Calculated properties

monoclinic Sr2Pd2In in C2/c, (101) slab
functional: DFT-r2SCAN
work function: 3.09 eV

orthorhombic PtAl12 in Cmmm, (171) slab
functional: DFT-r2SCAN
work function: 4.27 eV

LiRhSb in P4/nmm, (001) surface
functional: r2SCAN+rVV10
work function: 3.43 eV

hcp zinc in P6_3/mmc, (0001) slab
functional: DFT-r2SCAN
work function: 4.11 eV
experimental value: work function 4.26 eV ((0001) face, photoelectric)

CrB-type YbSi in Cmcm, (111) surface
functional: r2SCAN+rVV10
work function: 3.63 eV

rhombohedral SrCu4As2 in R-3m, (0001) slab
functional: DFT-PBE
work function: 3.95 eV

NaZr3P4 in R-3m, (0001) surface
functional: DFT-r2SCAN
work function: 1.86 eV

BaLa5Sb3 in I4/mmm, (001) surface
functional: DFT-PBE
work function: 1.81 eV

orthorhombic RhPtGe in Pnma, (100) slab
functional: DFT-r2SCAN
work function: 4.94 eV

cubic LiPt in Pm-3m, (210) slab
functional: DFT-PBE
work function: 3.88 eV

tetragonal Rh2CdGe in P4/mmm, (103) slab
functional: DFT-r2SCAN
work function: 4.44 eV

orthorhombic Ba5Ag4Ge4 in Immm, (001) slab
functional: DFT-PBE
work function: 1.95 eV

tetragonal Th2Ge in I4/mcm, (101) slab
functional: DFT-PBE
work function: 3.04 eV

orthorhombic CaAu in Pnma, (110) slab
functional: DFT-PBE
work function: 3.08 eV

rock-salt InSe in Fm-3m, (331) surface
functional: DFT-r2SCAN
work function: 4.24 eV
experimental value: InSe (R3m): work function 4.5 eV ((001) face, XPS secondary-electron cutoff)

hexagonal BaAu in P6_3/mmc, (10-11) slab
functional: DFT-PBE
work function: 2.86 eV

Hf2ReCu in Fm-3m, (110) surface
functional: r2SCAN+rVV10
work function: 4.32 eV

orthorhombic DyRhSi in Pnma, (101) slab
functional: DFT-r2SCAN
work function: 2.91 eV

KYNi4As4 in P4/mmm, (001) surface, no spin
functional: DFT-r2SCAN
work function: 1.35 eV

orthorhombic AcCo in Cmcm, (010) slab, no spin
functional: DFT-PBE
work function: 2.29 eV

orthorhombic Ce2MoN3 in Immm, (001) slab
functional: r2SCAN+rVV10
work function: 2.32 eV

B19 TiPt in Pmma, (011) slab
functional: r2SCAN+rVV10
work function: 4.45 eV

PrAg2Ge2 in I4/mmm, (101) surface
functional: DFT-r2SCAN
work function: 2.76 eV

hexagonal Lu5In3 in P6_3/mcm, (0001) slab, another cut
functional: DFT-PBE
work function: 3.18 eV

YTc2 in P63/mmc, (10-10) surface
functional: DFT-PBE
work function: 3.14 eV

hexagonal ScTaN2 in P6_3/mmc, (0001) slab
functional: DFT-r2SCAN
work function: 3.47 eV

tetragonal ThPa9 in P4/nmm, (001) slab
functional: DFT-r2SCAN
work function: 2.98 eV

orthorhombic LaAu in Cmcm, (111) slab
functional: DFT-r2SCAN
work function: 2.92 eV

orthorhombic AcRh2B2 in Fddd, (111) slab
functional: DFT-r2SCAN
work function: 2.25 eV

tetragonal ThNi2Ge2 in I4/mmm, (112) slab, no spin
functional: r2SCAN+rVV10
work function: 4.23 eV

orthorhombic ThNi in Pnma, (101) slab, no spin
functional: DFT-PBE
work function: 2.96 eV

tetragonal RbPd2P2 in I4/mmm, (103) slab
functional: DFT-r2SCAN
work function: 3.99 eV